Q: What does r²SCAN give for LaLuO3 in Pnma?
A: The formation energy is -3.78 eV/atom.

Q: What does Boltzmann equation in r2SCAN give for Ga2 Li1 Na1 O12 Si4 in C2?
A: The share of the lattice thermal conductivity that is tunnelling between modes at 300 K by the Boltzmann equation in r2SCAN is 16.89 %, the ratio of the best direction's lattice thermal conductivity to the worst's at 300 K by the Boltzmann equation in r2SCAN is 1.67, the lattice thermal conductivity in r2SCAN at 300 K in the worst direction is 3.18 W/(m K), the mean width of the phonons, as a share of their frequency, at 300 K by the Boltzmann equation in r2SCAN is 3.06 % and the mean lattice thermal conductivity at 300 K by the Boltzmann equation in r2SCAN is 4.01 W/(m K).

Q: What does r2SCAN+U give for O4 Sn1 V1 in I4₁md?
A: The lowest optical vibration is 93 cm⁻¹.

Task: estimate the time-dependent r2SCAN result for HfNbC2 in R-3m.
Answer: main peak of electron energy loss by TDDFT 23.4 eV

Task: estimate the HSE06 result for Cu2 Rb2 Sn1 Te4 in Fmm2.
Answer: calculated band gap 0.96 eV

Task: estimate the linear response in r2SCAN result for As1 S1 Sc2 in R-3m.
Answer: electron-phonon coupling λ 0.32

Q: What does r2SCAN+rVV10 give for As1 In3 Se4 Zn1(0 1 -3) surface in P1?
A: The surface energy is 0.63 J/m2.

Q: What does r²SCAN give for Cs2 O14 Te2 U3 in P-1?
A: The volume is 19.7 Å³/atom.
In the lab, it shows a volume of 19.02 Å³/atom (diffraction).

Q: What does Boltzmann equation in r2SCAN, with K's mass set to 85 give for Bi1 K1 Mg1 in P4/nmm (temperature: 300, mass of: K, mass: 85.0)?
A: The share of the lattice thermal conductivity that is tunnelling between modes at 300 K by the Boltzmann equation in r2SCAN, with one element's mass changed is 1.92 %, the share of the heat-carrying phonons' scattering that is by four-phonon collisions at 300 K by the Boltzmann equation in r2SCAN, with one element's mass changed is 20.8 %, the free path beyond which half of the heat is carried at 300 K by the Boltzmann equation in r2SCAN, with one element's mass changed is 26.3 nm, the lattice thermal conductivity along a at 300 K by the Boltzmann equation in r2SCAN, with one element's mass changed is 3.64 W/(m K), the lattice thermal conductivity along b at 300 K by the Boltzmann equation in r2SCAN, with one element's mass changed is 3.64 W/(m K) and the lattice thermal conductivity along c at 300 K by the Boltzmann equation in r2SCAN, with one element's mass changed is 1.31 W/(m K).

Q: What does r²SCAN give for Al1 As1 S1 Zn1(0 1 0) surface in Pca2₁?
A: The ionization energy is 5.57 eV.

Q: What does HSE06 give for chalcopyrite CdSnP₂ in I-42d?
A: The lattice thermal conductivity in its best direction at 300 K by the Boltzmann equation in HSE06 is 20.40 W/(m K).

Task: estimate the r²SCAN result for Ag8 Sn3 in C2/m.
Answer: phonon-limited resistivity at 300 K along the best direction in r2SCAN 12.40 μΩ cm

Task: estimate the r²SCAN result for ZrAuIn in P-62m.
Answer: density 10.94 g/cm³, energy above competing phases 118 meV/atom, cohesive energy 4.34 eV/atom and states at Fermi level 0.57 per eV per atom

Task: estimate the Boltzmann equation in the hybrid HSE06+D3 result for Ge3 Te4 in R-3m (temperature: 300) (remark: without scattering by electrons; metallic, and in good metals electrons carry most of the heat; the lattice part leaves out scattering by electrons, so may be too high).
Answer: mean lattice thermal conductivity at 300 K by the Boltzmann equation in HSE06 2.67 W/(m K), lattice thermal conductivity in its worst direction at 300 K by the Boltzmann equation in HSE06 1.37 W/(m K) and ratio of the best direction's lattice thermal conductivity to the worst's at 300 K by the Boltzmann equation in HSE06 2.42

Q: What does r2SCAN+rVV10 give for Ge1 La2 Te4 in C2/m?
A: The density is 5.68 g/cm³, the energy above competing phases is 193 meV/atom and the cohesive energy is 4.43 eV/atom.

Q: What does Ziman's formula (on r2SCAN's electron-phonon coupling, with PBEsol's spin-orbit correction) give for Ge1 Pt1 Sc1 in Pnma?
A: The rise of the phonon-limited resistivity with temperature at 300 K in r2SCAN, with any correction for spin-orbit coupling is 0.356 % per K.

Q: What does r²SCAN give for La3Al11 in Immm?
A: The density is 4.04 g/cm³, the energy above competing phases is -2 meV/atom, the cohesive energy is 4.09 eV/atom and the states at Fermi level is 0.25 per eV per atom.

Task: estimate the r2SCAN+rVV10 result for ordered CdSe₀.₅S₀.₅ in P3m1.
Answer: density 5.23 g/cm³, energy above competing phases 7 meV/atom and cohesive energy 2.86 eV/atom

Task: estimate the an index that was given by hand result for Ge1 Ir1 La1 O1 in P4/nmm (gap: HSE06) (remark: with an index that was given by hand).
Answer: mask's difference in best focus between two pitches 13.6 nm, thickness for an optical density of 3 at 193 nm 62 nm, contrast of the mask's dense lines 99.1 %, film's refractive index n at 193 nm 3.40 and film's extinction coefficient k at 193 nm 1.59

Task: estimate the a model fitted to full electron-phonon transport (PBEsol, on bands fitted to HSE06's, with spin-orbit coupling) result for Cd3 In2 S6 in Cm (carriers: holes).
Answer: best power factor with holes, as a mean over directions, by a model fitted to full matrix elements 5.5 μW/(cm K²)

Q: What does r²SCAN give for BaMnPF in P4/nmm?
A: The formation energy is -2.24 eV/atom.

Q: What does r2SCAN+rVV10 give for the (100) surface of Be2GeSiP4 in I-4?
A: The surface energy is 1.39 J/m2.

Task: estimate the r²SCAN result for ZnMnTi2O6 in R3.
Answer: volume 10.5 Å³/atom

Q: What does PBEsol give for Hf3 N4 Sr1 in P6₃/mmc?
A: The shear modulus is 147 GPa and the Young's modulus is 358 GPa.

Task: estimate the r2SCAN+rVV10 result for AuInTe2 in I-42m.
Answer: net magnetic moment 0.00 μB/atom

Q: What does HSE06 give for Cd3MnTe4 in Pmm2?
A: The net magnetic moment is 0.00 μB/atom.

Q: What does r2SCAN+rVV10 give for pseudobrookite Ga₂TiO₅(0 1 1) surface?
A: The surface energy is 1.04 J/m2.

Task: estimate the r²SCAN result for C1 Eu1 P1 Ru2 in Cmcm.
Answer: largest atomic moment 6.51 μB, magnetisation 0.00 T, size of the spin polarisation at Fermi level 0.00 % and lead of parallel spins over the best other order -8 meV per magnetic atom

Q: What does r²SCAN give for Ga6 Mn5(1 0 0) surface in C2/m?
A: The surface energy is 1.11 J/m2.

Task: estimate the Boltzmann equation in r2SCAN result for Ba4 In6 O13 in Iba2.
Answer: share of the lattice thermal conductivity that is tunnelling between modes at 300 K by the Boltzmann equation in r2SCAN 38.22 %, mean width of the phonons, as a share of their frequency, in r2SCAN at 300 K 4.2 % and mean lattice thermal conductivity at 300 K by the Boltzmann equation in r2SCAN 1.62 W/(m K)

Q: What does Boltzmann equation in the hybrid HSE06+D3 give for orthorhombic SiS₂ (temperature: 300)?
A: The mean lattice thermal conductivity at 300 K by the Boltzmann equation in HSE06 is 13.65 W/(m K), the lattice thermal conductivity in its worst direction at 300 K by the Boltzmann equation in HSE06 is 1.45 W/(m K), the ratio of the best direction's lattice thermal conductivity to the worst's at 300 K by the Boltzmann equation in HSE06 is 26.10, the mean width of the phonons, as a share of their frequency, at 300 K by the Boltzmann equation in HSE06 is 1.74 % and the share of the lattice thermal conductivity that is tunnelling between modes at 300 K by the Boltzmann equation in HSE06 is 1.41 %.

Q: What does the Boltzmann equation for a metal (r2SCAN, scaled by Ziman's formula, with PBEsol's spin-orbit correction) give for Te1 Zr7 in Fm-3m?
A: The phonon-limited resistivity at 77 K by Ziman's formula is 8.69 μΩ cm.